Compound, Symmetry, System, Theory, Remark, Result, expt.
scandium gallium nitride Sc₃GaN₄, No. 166, constrained to the Sc₃InN₄ lattice, PET-OMat-S (machine-learned potential), -, elastic tensor component C44 45.26 GPa, -
B1 PbS, -, -, GW (G0W0@PBE), -, computed E_gap 0.6 eV, band gap = 0.41 eV (bulk)
RuO4, C2/c, -1.5% biaxial strain in the (100) plane, r2SCAN+D3(BJ), doubtful, harmonic average of the effective mass of holes over crystal directions 2.324 m0, -
CuPt-ordered Ga₂PAs, No. 160, -, HSE06, -, computed E_gap 1.6 eV, "Ga2PAs (alloy, F-43m): band gap = 2.0 eV (300 K)"